Simulation summary

Pd₈Ag (I4/mmm); GFN1-xTB (tight binding); volume per atom 16.2 Å^3/atom
MnCoGe (P6̄2m); r²SCAN (remark: doubtful: it relaxed to a cell whose proportions differ from the given one's by over 8%); volume per atom 13.1 Å^3/atom
SnGe₄Si₇ (Cm), -1% equibiaxial strain in (010); PET-OMat-S (machine-learned potential); volume per atom 22.3 Å^3/atom
Cd₆SSeTe₄ (P3m1); r²SCAN; volume per atom 32.5 Å^3/atom
VMo₃S₇Se (Cm), [001] axis strained uniaxially by -2%; r2SCAN+D3(BJ); volume per atom 17.7 Å^3/atom
In₂Te (Cmcm), pressurized to 2 GPa; rev-vdW-DF2; volume per atom 30.0 Å^3/atom
MgCePt2P2 (P-3m1); PBEsol; volume per atom 17.6 Å^3/atom
LaCrO₃ (R3̄c); PBEsol; volume per atom 11.4 Å^3/atom [lab value: volume 11.79 Å³/atom (diffraction)]
AlB₄Sb₃As₂ (R3m), [112̄0] axis strained uniaxially by +1.5%; PBEsol; volume per atom 17.9 Å^3/atom
rutile MoO₂, -1.5% equibiaxial strain in (110); PET-OMat-S (machine-learned potential); volume per atom 11.7 Å^3/atom [lab value: unstrained MoO2 (P42/mnm): volume 11.02 Å³/atom (diffraction)]
MgCdSe₂ (R3m); r²SCAN; volume per atom 27.5 Å^3/atom
InGaN₂ (P3m1); AM05; volume per atom 13.6 Å^3/atom